First-principles data

| crystal | symmetry | system | measured | functional | remark | result |
|---|---|---|---|---|---|---|
| GeSb2Se2Te2 | R-3m | - | - | HSE06 hybrid DFT | - | lowest optical phonon at the zone centre (negative if imaginary) -29.80 cm⁻¹ |
| lead dioxide | Pnma | - | PbO2 (P42/mnm): volume 13.88 Å³/atom (diffraction) | SevenNet-l3i5 (machine-learned potential) | - | volume 14.0 Å³ per atom |
| Sr₂AuAg | P4/mmm | - | - | HISS | without LO-TO splitting | highest zone-center phonon frequency 120 cm⁻¹ |
| RuAsP | Pmn2₁ | - | - | optB88-vdW | doubtful: it includes the strain energy of another functional's geometry | formation energy -0.42 eV per atom |
| InGeP | Cm | - | - | DFT (PBEsol) | - | volume 19.8 Å³ per atom |
| GeBiTe2Se | C2 | +1% biaxial strain in the (001) plane | - | HSE06+D3(BJ) | - | lowest optical phonon at the zone centre (negative if imaginary) 21.51 cm⁻¹ |
| ordered Cd₀.₂Hg₀.₈Te | Imm2 | - | - | PET-OMat-S (machine-learned potential) | - | volume 36.9 Å³ per atom |
| Ca2SbI | R-3m | - | - | PET-OMAD-S (machine-learned potential) | - | volume 33.3 Å³ per atom |